Measurements on ZnO (P63mc) find a volume of 11.90 Å³/atom (293 K, diffraction). At the LDA+U level, rock-salt ZnO in Fm-3m shows a mean atomic volume of 8.8 A^3/atom.
According to OFR2, the Mo-W-Al compound MoW₂Al₆ in No. 21 has a mean atomic volume of 15.1 A^3/atom.
According to GAM, cadmium tin telluride (CdSnTe₂) in No. 123 has a density of states within about 0.2 eV of the Fermi energy of 0.246 states/eV per atom, an average Fermi velocity of 5.694 10⁵ m/s, a GH of 17.31 GPa, a Young's modulus (Voigt–Reuss–Hill average) of 43.76 GPa, a second-order elastic constant C11 of 53.66 GPa and a second-order elastic constant C12 of 22.12 GPa.
According to HSEsol, β-oxygen ((0001) plane strained biaxially by +2%, remaining dimensions unchanged) has a largest atomic spin magnetic moment of 0.830 μB.
At the r2SCAN level, Mg₄MnCd₃S₄Te₄ in No. 8 (+1.5% uniaxial strain parallel to [010]) shows a net spin moment of 0.31 μB/atom.
At the PBEsol level, titanium vanadium germanide (TiVGe₄) in No. 22 ((001) biaxial strain, ε = +1.6%) shows a theoretical band gap Eg of 0.00 eV.
According to r2SCAN, La2Fe2SiGe3 in P-1 has an enthalpy of formation of -0.44 eV per atom.
According to rSCAN, AgBi₂S₃Cl in No. 11 ((001) biaxial strain, ε = +1%) (remark: doubtful) has a hole effective mass (harmonic mean over directions) of 0.627 mₑ.
At the r2SCAN level, VAu5As in P4/mmm (on the lattice of VPd5As) shows a net spin moment of 0.42 μB/atom.
According to PBEsol, NbIrCo2 in Amm2 (+2% uniaxial strain along [010], other dimensions held) has a theoretical band gap Eg of 0.00 eV.
According to r²SCAN+D3(BJ), SbGaO₃ in No. 99 has an enthalpy of formation of -1.67 eV per atom.
At the SCAN level, strontium monoxide in No. 194 shows a median optical transition energy E_med of 8.984 eV.
According to rSCAN, the Y-Co-Zn compound YCoZn₄ in No. 216 (at p = 2.5 GPa) (remark: doubtful: the gap is so narrow that the bands may be inverted) has an average electron effective mass of 0.76 mₑ.
According to LDA, C4H5N3Se in P-1 (on the lattice of C4H5N3S) has an average electron effective mass of 2.00 mₑ.
According to HSE06, K₂NaGeOF₅ in No. 107 ((110) biaxial strain, ε = +2.25%) has an average electron effective mass of 0.54 mₑ.
At the vdW-DF3-opt1 level, the Au-Cu-Li compound AuCu₂Li in No. 119 ((110) biaxial strain, ε = +2.4%) shows a theoretical band gap Eg of 0.00 eV.
According to HSE06, lead tantalum hafnium oxide (Pb₃TaHf₂O₉) in No. 164 has a theoretical band gap Eg of 0.00 eV.
At the r2SCAN level, Mn2IrCo2PtAl2 in P-4m2 shows a density of states within about 0.2 eV of the Fermi energy of 0.340 states/eV per atom, a spin polarisation near the Fermi level of 48.18 %, a GH of 95.25 GPa, a Young's modulus (Voigt–Reuss–Hill average) of 245.2 GPa, a second-order elastic constant C11 of 348.2 GPa and a second-order elastic constant C12 of 73.13 GPa.
In the lab, ZrO2 (phase not stated) shows a band gap of 5.8 eV. At the MS2 level, rutile-type ZrO2 in P42/mnm shows a theoretical band gap Eg of 3.90 eV.
According to G0W0+BSE, C₂H₇NS in No. 9 has an electron–hole binding energy of the lowest direct excitonic state of 1.238 eV, a lowest bright exciton energy of 5.813 eV and an index of refraction at 589 nm (excitons included) of 1.711.
At the PET-OMat-S (machine-learned potential) level, Sc3As2S in P63/mmc shows a wavenumber of the lowest-lying optical phonon at the Brillouin zone centre (negative if imaginary) of 55.44 cm^-1.
At the MACE-MPA-0 (machine-learned potential) level, In2Ga2BAs5 in R3m (-3% biaxial strain in the (0001) plane) shows a strain energy per atom of 17.39 meV/atom and a mean in-plane stress σ∥ (positive = tensile) of -3.918 GPa.
At the HSE06 level, the Nb-Fe-Pd compound NbFePd₄ in No. 65 shows a net spin moment of 0.00 μB/atom.
According to PBEsol, MnFe2PtPd2 in P4mm has a density ρ of 11.76 g cm⁻³, an average distance from each atom to its closest neighbor of 2.647 angstrom, an a-axis length of 2.713 angstrom, a unit cell dimension c of 11.02 angstrom and an average distance from the Pd site to its 12 nearest neighbors of 2.672 angstrom.